Calculated properties

formula, symmetry, system, experimental value, theory, remark, result
dysprosium oxide (Dy2O3), Ia-3, -, volume 15.01 Å³/atom (diffraction), vdW-DF-cx, -, V/N 15 Å^3/atom
Co2B, I4/mcm, -, "a = 5.006, c = 4.212 Å (tetragonal)", vdW-DF-cx, -, a-axis length 4.918 Å; length of lattice vector c 4.205 Å
sodium triborate (NaB3O5), P21/c, -, "formation enthalpy -2299.1 kJ/mol (monoclinic, 298 K)", "BEEF-vdW, with its ensemble's spread", -, ΔEf -2.4 eV atom⁻¹
thulium(III) sulfide (Tm2S3), Ia-3, -, "a = 12.449 Å (θ, Mn2O3 type)", revPBE, -, a-axis length 12.643 Å
columbite-type nickel niobate, -, -, volume 11.09 Å³/atom (diffraction), revPBE+D3, D3 may have made this false, V/N 11 Å^3/atom
cubic cobalt(II) oxide, Fm-3m, -, -, HSE06 hybrid DFT, -, calculated minimum vertical gap between the valence and conduction bands 4.24 eV
blue gold (AuIn2), -, -, -, revPBE, -, isotropic shear modulus 17.2 GPa; isotropic modulus of elasticity E 46.0 GPa; ν (polycrystalline) 0.340; C11 69.0 GPa; C12 37.3 GPa; C13 37.3 GPa
C14 TaMn2, -, -, -, HSEsol, in its own antiferromagnetic order, magnetization M 0.0 μB/atom
As1 K3 Nb2 Se11, Cc, r2SCAN+rVV10 optimized structure, -, DD-RSH-CAM with spin-orbit coupling, -, calculated energy band gap 2.2 eV
ZnSc2S4 thiospinel, -, using the r²SCAN-relaxed structure, "band gap 2.07 eV (powder, diffuse reflectance)", evGW0, -, calculated minimum vertical gap between the valence and conduction bands 2.31 eV
tetragonal Ru2Ge3, -, -, "band gap 0.34 eV (high-temperature, thermal gap)", B3LYP, -, calculated minimum vertical gap between the valence and conduction bands 1.16 eV
silicon hexaboride (SiB6), Pm-3m, -, -, DFT (PBEsol), from a calculation that gave no moduli, C11 418 GPa; C12 24.8 GPa; C13 24.8 GPa; C33 418 GPa; C44 -12.2 GPa; C66 -12.2 GPa